{"compound": "monoclinic titanium platinum selenide (TiPtSe4)", "space_group": "P2/m", "method": "PBE+D3(BJ)", "lattice constant a [Å]": 5.630, "b lattice parameter [Å]": 3.643, "lattice parameter c [Å]": 6.052, "crystal density [g/cm^3]": 7.478, "mean nearest-neighbor separation [Å]": 2.539, "conventional unit cell angle β [deg]": 91.61}
{"compound": "Ge4SSeTe2", "system": "sheet", "method": "rev-vdW-DF2", "lattice constant a [Å]": 4.040, "b lattice parameter [Å]": 4.301, "mean nearest-neighbor separation [Å]": 2.600, "vertical distance between the top and bottom atoms [Å]": 8.703, "shortest Ge–neighbor distance in the first coordination shell [Å]": 2.420, "distance from Ge to its farthest first-shell neighbor [Å]": 2.795}
{"compound": "alpha-GeTe", "space_group": "R3m", "method": "GGA-PBEsol", "lattice constant a [Å]": 4.162, "lattice parameter c [Å]": 10.45, "crystal density [g/cm^3]": 6.362, "mean nearest-neighbor separation [Å]": 2.836, "experimental value": "a = 4.19, c = 10.6 Å (rhombohedrally distorted NaCl type), density 6.14 g/cm³"}
{"compound": "rhombohedral manganese cobalt germanide (Mn3CoGe4)", "space_group": "R3", "system": "under an applied pressure of 4 GPa", "method": "GGA-PBE", "lattice constant a [Å]": 6.634, "lattice parameter c [Å]": 8.119, "crystal density [g/cm^3]": 8.280, "mean nearest-neighbor separation [Å]": 2.395, "avg. NN distance at the Co site (13 neighbors) [Å]": 2.686}
{"compound": "trigonal nickel zinc indium antimonide (NiZnInSb)", "space_group": "P3m1", "system": "(0001) plane strained biaxially by +0.5%", "method": "GGA-PBE", "lattice constant a [Å]": 4.264, "lattice parameter c [Å]": 5.067, "crystal density [g/cm^3]": 7.508, "mean nearest-neighbor separation [Å]": 2.602, "shortest In–neighbor distance in the first coordination shell [Å]": 2.686, "distance from In to its farthest first-shell neighbor [Å]": 2.863}
{"compound": "monoclinic platinum palladium nickel silicide (Pt2PdNiSi4)", "space_group": "Pm", "system": "under an applied pressure of 8 GPa", "method": "GGA-PBE", "lattice constant a [Å]": 5.455, "b lattice parameter [Å]": 3.468, "lattice parameter c [Å]": 5.886, "crystal density [g/cm^3]": 9.955, "mean nearest-neighbor separation [Å]": 2.370, "shortest Pt–neighbor distance in the first coordination shell [Å]": 2.357}
{"compound": "delta-WN", "space_group": "P-6m2", "system": "+1% uniaxial strain along [1-100]", "method": "GGA-PBEsol", "lattice constant a [Å]": 2.867, "lattice parameter c [Å]": 2.868, "crystal density [g/cm^3]": 16.18, "mean nearest-neighbor separation [Å]": 2.184, "shortest W–neighbor distance in the first coordination shell [Å]": 2.184, "distance from W to its farthest first-shell neighbor [Å]": 2.192, "experimental value": "unstrained WN (MoC type, hexagonal, P-6m2): a = 2.899, c = 2.832 Å; unstrained WN (hexagonal, P-6m2): density 15940 kg/m³"}
{"compound": "hexagonal intermetallic Pd2Na", "space_group": "P6_3/mmc", "system": "(0001) plane strained biaxially by -1.2%", "method": "GGA-PBE", "lattice constant a [Å]": 5.310, "lattice parameter c [Å]": 17.71, "crystal density [g/cm^3]": 7.245, "mean nearest-neighbor separation [Å]": 2.807, "shortest Pd–neighbor distance in the first coordination shell [Å]": 2.632, "distance from Pd to its farthest first-shell neighbor [Å]": 2.715}
{"compound": "trigonal CdZnSeTe", "space_group": "P3m1", "method": "GGA-PBE", "lattice constant a [Å]": 4.362, "lattice parameter c [Å]": 7.149, "crystal density [g/cm^3]": 5.419, "mean nearest-neighbor separation [Å]": 2.582, "shortest Se–neighbor distance in the first coordination shell [Å]": 2.486, "distance from Se to its farthest first-shell neighbor [Å]": 2.681}
{"compound": "tetragonal Sn3GeO8", "space_group": "I-42m", "method": "GGA-PBEsol", "lattice constant a [Å]": 4.953, "lattice parameter c [Å]": 10.63, "crystal density [g/cm^3]": 7.088, "mean nearest-neighbor separation [Å]": 1.938, "shortest Sn–neighbor distance in the first coordination shell [Å]": 2.019, "distance from Sn to its farthest first-shell neighbor [Å]": 2.218}
{"compound": "bcc V", "system": "under an applied pressure of 20 GPa", "method": "GGA-PBE", "lattice constant a [Å]": 2.906, "crystal density [g/cm^3]": 6.895, "mean nearest-neighbor separation [Å]": 2.517, "shortest V–neighbor distance in the first coordination shell [Å]": 2.517, "distance from V to its farthest first-shell neighbor [Å]": 2.517, "volume strain εV [%]": -8.801, "experimental value": "V (bcc, Im-3m) at ambient pressure: a = 3.03 Å, density 6.09 g/cm³ (293 K)"}
{"compound": "HfV2O7", "space_group": "Pa-3", "system": "+1.6% biaxial strain in the (111) plane", "method": "GGA-PBEsol", "lattice constant a [Å]": 8.914, "crystal density [g/cm^3]": 3.682, "mean nearest-neighbor separation [Å]": 1.737, "shortest V–neighbor distance in the first coordination shell [Å]": 1.692, "distance from V to its farthest first-shell neighbor [Å]": 1.762, "perpendicular strain ε⊥ along the (111) normal [%]": -1.664, "experimental value": "unstrained HfV2O7 (Pa-3): a = 8.753 Å (diffraction)"}